hafnium oxide (HfO2) (C2/m, monoclinic) | PET-OMat-S (machine-learned potential) | volume per atom: 14.7 Å³/atom; vs measured: HfO2 (P21/c): volume = 11.53 Å³/atom (diffraction)
2H-gallium antimonide | PBEsol | isotropic shear modulus μ (Hill approximation): 30.03 GPa | isotropic Young's modulus in the Voigt–Reuss–Hill (VRH) scheme: 75.23 GPa | elastic stiffness coefficient c11: 95.57 GPa | elastic stiffness coefficient c12: 33.19 GPa | elastic stiffness coefficient c13: 22.56 GPa | elastic stiffness coefficient c33: 108.4 GPa; vs measured: GaSb (F-43m): shear modulus = 34 GPa (polycrystal, 298 K); GaSb (zincblende, F-43m): Young's modulus = 88 GPa (isotropic polycrystal average)
AlTiCN (P4/mmm) | PW91 | density of states within about 0.2 eV of the Fermi energy: 0.061 states/eV per atom
Ta2W2MoS10, two-dimensional structure | r2SCAN | density of states within about 0.2 eV of the Fermi energy: 0.300 states/eV per atom
GeSi3O8 (C2/m), +2% biaxial strain in the (100) plane | r2SCAN | volume per atom: 8.3 Å³/atom
PdCo3Ge4 (Pm) | PBE | volume per atom: 14.1 Å³/atom
GaAlPAs (P3m1, trigonal), biaxial ε∥ = +1%, (0001) plane | PET-OMat-S (machine-learned potential) | volume per atom: 22.6 Å³/atom
Y6InGaN8 (C2/m, monoclinic) | MACE-MPA-0 (machine-learned potential) | volume per atom: 13.9 Å³/atom
CsCa2Nb3O10 (P4/mmm) | r2SCAN (remark: without LO-TO splitting) | highest-frequency Γ mode without LO–TO splitting: 937 cm-1
Ba2TiRuO6 (P4/mmm, tetragonal) | TPSS | density of states within about 0.2 eV of the Fermi energy: 0.324 states/eV per atom | spin polarisation in the vicinity of the Fermi level: 20.62 % | maximum local spin moment: 0.732 Bohr magnetons
KMgBi (P4/nmm, tetragonal) | r2SCAN | average electron effective mass: 0.10 mₑ
Ta3FeS6 (P6322, hexagonal), uniaxial strain ∥ [0001]: -0.5% | PBEsol | mean lateral strain ε_lat: 0.090 %
MgSO4 (Cmcm), -1% biaxial strain in the (001) plane | HSE06@PBE | computed minimum direct band gap: 8.059 eV
potassium hexahydridoplatinate (K2PtH6) (Fm-3m, cubic), biaxial ε∥ = +1.2%, (110) plane | PBE | calculated density: 3.348 g/cm3 | mean distance to the closest neighbouring atom: 1.927 Å | smallest first-neighbour distance of potassium: 2.897 Å | longest K–neighbour distance in the first coordination sphere: 2.952 Å | εzz (z normal to the (110) plane): -0.874 %
α-titanium | PBE | density of states within about 0.2 eV of the Fermi energy: 1.098 states/eV per atom | Fermi velocity averaged over the Fermi surface: 2.707 10⁵ m/s
PtPb (P63/mmc, hexagonal), (10-10) in-plane biaxial strain of +1%, no out-of-plane cell relaxation | PET-MAD-S 1.6 (machine-learned potential) | strain energy Es: 2.912 meV/atom | average in-plane stress (tensile positive): 2.071 GPa
CaZnO2 (P-6m2, hexagonal) | r2SCAN | hole effective mass mh* harmonically averaged over directions: 1.141 mₑ | isotropic shear modulus μ (Hill approximation): 35.83 GPa | isotropic Young's modulus in the Voigt–Reuss–Hill (VRH) scheme: 97.36 GPa | elastic stiffness coefficient c11: 144.9 GPa | elastic stiffness coefficient c12: 118.7 GPa
WCoNiPdSi8 (R3m) | PET-OMat-S (machine-learned potential) (remark: without LO-TO splitting) | highest-frequency Γ mode without LO–TO splitting: 392 cm-1
titanium dioxide (TiO2) (P3221, trigonal), biaxial ε∥ = +0.8%, (0001) plane | GFN1-xTB (tight binding) | strain energy Es: 0.390 meV/atom | average in-plane stress (tensile positive): 0.473 GPa
Hf6TaC7 (R-3m, rhombohedral) | r2SCAN | volume per atom: 12.2 Å³/atom
CoNi3Si8 (Cmmm, orthorhombic), +2% [001] uniaxial strain, lateral dimensions fixed | PBE | mean distance to the closest neighbouring atom: 2.334 Å | smallest first-neighbour distance of silicon: 2.316 Å | longest Si–neighbour distance in the first coordination sphere: 2.747 Å
aluminum niobate (AlNbO4) (P21, monoclinic) | PBEsol (remark: doubtful) | hole effective mass mh* harmonically averaged over directions: 2.448 mₑ
La2FeAlO6 (R-3, rhombohedral) | PBEsol (remark: doubtful: the run may have ended in a false, metastable or unconverged electronic or spin state) | cell parameter a: 5.365 Å | c-axis lattice parameter: 12.99 Å | calculated density: 7.022 g/cm3 | mean distance to the closest neighbouring atom: 2.007 Å | smallest first-neighbour distance of oxygen: 1.889 Å | longest O–neighbour distance in the first coordination sphere: 1.916 Å
TaMoC2 (P4/mmm, tetragonal) | PET-MAD-S 1.6 (machine-learned potential) | lowest ω_opt(Γ) (< 0 if imaginary): -133.5 cm-1
AgAl5Te8 (F-43m, cubic) | PBE | E_form: -0.35 eV atom⁻¹
CsRbO (F-43m, cubic), biaxial ε∥ = -0.5%, (001) plane | PBEsol | volume per atom: 27.1 Å³/atom
Sr6SiN2S (P4/mmm, tetragonal) | PBEsol | E_form: -0.81 eV atom⁻¹
ZnCdGaSc3O8 (R3m, rhombohedral) | PBEsol | isotropic shear modulus μ (Hill approximation): 61.08 GPa | isotropic Young's modulus in the Voigt–Reuss–Hill (VRH) scheme: 162.4 GPa | elastic stiffness coefficient c11: 262.2 GPa | elastic stiffness coefficient c12: 123.2 GPa | elastic stiffness coefficient c13: 102.8 GPa
NiTi (P21/m), -4.5% biaxial strain in the (010) plane | PBEsol | density of states within about 0.2 eV of the Fermi energy: 0.879 states/eV per atom | Fermi velocity averaged over the Fermi surface: 1.877 10⁵ m/s | strain energy Es: 37.23 meV/atom | average in-plane stress (tensile positive): -10.27 GPa
In2Al2PSb3 (Pmm2, orthorhombic) | MACE-MPA-0+D3(BJ) (machine-learned potential) | E_form: -0.12 eV atom⁻¹
Sc2RuBiO6 (R3, rhombohedral), biaxial ε∥ = +1.5%, (0001) plane | PBE | density of states within about 0.2 eV of the Fermi energy: 0.499 states/eV per atom | spin polarisation in the vicinity of the Fermi level: -98.97 % | maximum local spin moment: 0.603 Bohr magnetons | strain energy Es: 3.835 meV/atom | average in-plane stress (tensile positive): 3.267 GPa
ordered Si0.5Ge0.2Sn0.3 (R3m, rhombohedral), biaxial ε∥ = -3%, (0001) plane | PET-OMAD-S (machine-learned potential) | volume per atom: 23.5 Å³/atom